Calculated properties

zinc-blende BP (space group F-43m), +4.5% shear strain between [110] and [001] by r2SCAN+D4 -> calculated E_g^dir 3.031 eV; vs expt.: BP (F-43m): smallest direct gap 4.25 eV (film, photo- and electroreflectance)
Br3 P1 Sr3 (space group Pm-3m, #221) by HSE -> bulk modulus B_0 33 GPa